First-principles data

LAK gives PdAuAg₂ (space group P3̄m1, trigonal) an E_form of 0.1 eV/atom.
PET-MAD-S 1.6 (machine-learned potential) gives Mg4CuGa (space group I422) (at 8 GPa) a V/N of 17 Å^3/atom.
r2SCAN meta-GGA gives Ir₄SiGe (space group Pmn2₁, orthorhombic) ([100]–[001] shear strain: +5.4%) an electronic density of states near the Fermi level (within about 0.4 eV) of 0.479 states/eV per atom, a strain energy per atom of 13.72 meV per atom and a shear stress component of 5.766 GPa.
DFT-LDA gives CuAl2-type FeGe₂ an electronic density of states near the Fermi level (within about 0.2 eV) of 0.604 states/eV per atom, a near-EF spin polarization of -35.02 % and a largest local spin magnetic moment μ_spin of 1.033 Bohr magnetons. In experiments on it, the ordered moment is 1.2 μB (tetragonal Al2Cu type, for Fe).
B3LYP gives CuBC₄N₄ (space group P4̄3m, cubic) (-2% (110) biaxial strain) (remark: doubtful: the step to a band edge, which was taken from another method's bands, may not hold here) a theoretical minimum direct band gap of 5.258 eV.
r2SCAN meta-GGA predicts that CuAuSn₆ (space group R3̄, rhombohedral) has a density of 8.259 g/cm^3, an avg. NN distance rNN of 2.664 Å, a cell length a of 6.576 Å, a c-axis length of 15.67 Å and a mean bond length between the Cu site and its 6 nearest neighbours of 2.644 Å.
LDA (VWN) predicts that Sc5CoGa4 (space group P4/mmm) (-3% biaxial strain in the (001) plane) has an electronic density of states near the Fermi level (within about 0.2 eV) of 0.511 states/eV per atom, a near-EF spin polarization of 1.37 % and a largest local spin magnetic moment μ_spin of 0.589 Bohr magnetons.
DFT (PBEsol) gives MgHg₇S₅Se₃ (space group P3m1, trigonal) a V/N of 26 Å^3/atom.
r2SCAN+D3(BJ) predicts that In₅GaSe₆ (space group Cm, monoclinic) (-1% (001) biaxial strain) has a V/N of 28 Å^3/atom.
SOGGA gives Mg₂ScTiIr₂Zn₂ (space group P4̄m2, tetragonal) a V/N of 15 Å^3/atom.
PBEsol+SOC gives GdAgSe₂ (space group I4₁md, tetragonal) (at p = 6 GPa) a largest local spin magnetic moment μ_spin of 6.685 Bohr magnetons and a maximum absolute site-resolved orbital moment m_orb of 0.072 Bohr magnetons.
HSE06 hybrid DFT predicts that LaCuAuGa₂ (space group I4̄m2, tetragonal) has an electronic density of states near the Fermi level (within about 0.2 eV) of 0.446 states/eV per atom.
DFT (PBEsol) gives AgAu₂Sb (space group P4/mmm, tetragonal) (lattice fixed to that of InAu₂Sb) (remark: doubtful) an electronic density of states near the Fermi level (within about 0.2 eV) of 0.366 states/eV per atom and an average electron speed at the Fermi level of 10.26 10⁵ m/s.
MS-B86bl gives Ba₂Au₃Ge (space group Imm2, orthorhombic) an electronic density of states near the Fermi level (within about 0.2 eV) of 0.483 states/eV per atom.
DFT (PBEsol) predicts that Mg₂Zn₃S₂Te₃ (space group R3m, rhombohedral) has a theoretical bandgap of 0.6 eV.
HSE12s predicts that La₄Zr₃TiBi₂Sb₂ (space group C2, monoclinic) has a magnetic moment per atom of 0.2 μ_B/atom.
DFT (PBEsol) gives SrB₂S₄ (space group I4/m, tetragonal) an E_form of -1.0 eV/atom.
HSE06 hybrid DFT predicts that perovskite KMgF3 (space group Pm-3m) has a theoretical bandgap of 9.7 eV.
MS-B86bl gives BaCaF₂ (space group R3̄m, rhombohedral) an E_form of -2.8 eV/atom.
r2SCAN+rVV10 predicts that Ti₃Cu (space group Pm3̄m, cubic) has an electronic density of states near the Fermi level (within about 0.2 eV) of 1.596 states/eV per atom and an average electron speed at the Fermi level of 1.623 10⁵ m/s.
rigid-ion Morse (force field) gives Sr₂ZrSnO₆ (space group C2/m, monoclinic) (remark: without LO-TO splitting) a top zone-centre optical mode of 899 cm-1.
HSE06 hybrid DFT gives CaMg₅ZnCu (space group C2/m, monoclinic) an electronic density of states near the Fermi level (within about 0.4 eV) of 0.387 states/eV per atom.
DFT (PBEsol) predicts that Nb₂Fe₂In (space group P4/mbm, tetragonal) has an E_form of 0.0 eV/atom.
PBEsol+U+SOC predicts that RbPrS₂ (space group R3̄m, rhombohedral) (+0.75% (0001) biaxial strain) has a magnetic moment per atom of 0.5 μ_B/atom.
r2SCAN+rVV10 gives PdSe₅SF₂ (space group P1, triclinic) a V/N of 22 Å^3/atom.
AK13 predicts that PbZrO₃ (space group Amm2, orthorhombic) (under uniaxial strain of +1.5% in the [001] direction, other dimensions fixed) has a harmonic mean of the directional hole effective masses of 0.800 m_e.
MACE-MPA-0 (machine-learned potential) gives CrFe₃PtNi (space group Pm, monoclinic) an E_form of 0.0 eV/atom.
DD-RSH-CAM gives Ba₂ZnF₆ (space group I4/mmm, tetragonal) (-1% (110) biaxial strain) a theoretical bandgap of 10.9 eV.
AM05 gives CsRbSnI₆ (space group P4/nmm, tetragonal) (remark: doubtful: it includes the strain energy of another functional's geometry) a ΔE relative to the F4̄3m configuration of -0.500 meV per atom.
r2SCAN meta-GGA gives CaNbNO₂ (space group I4/mcm, tetragonal) an E_form of -2.5 eV/atom.
SevenNet-0 (machine-learned potential) gives La₄SiSbS₂ (space group Imma, orthorhombic) a VRH shear modulus G of 25.96 GPa, a modulus of elasticity (Hill average) of 68.78 GPa, a Poisson's ratio from the Hill-averaged bulk and shear moduli of 0.325, a longitudinal acoustic velocity (polycrystalline average) of 4.253 km s⁻¹, a transverse acoustic velocity vT in polycrystalline form of 2.168 km s⁻¹ and a Debye temperature derived from elastic moduli of 235.6 K.
r2SCAN meta-GGA predicts that CrRh (space group Amm2, orthorhombic) has an electronic density of states near the Fermi level (within about 0.4 eV) of 0.833 states/eV per atom, a VRH shear modulus G of 114.4 GPa, a modulus of elasticity (Hill average) of 301.7 GPa, a Poisson's ratio from the Hill-averaged bulk and shear moduli of 0.318, a longitudinal acoustic velocity (polycrystalline average) of 6.500 km s⁻¹ and a transverse acoustic velocity vT in polycrystalline form of 3.355 km s⁻¹.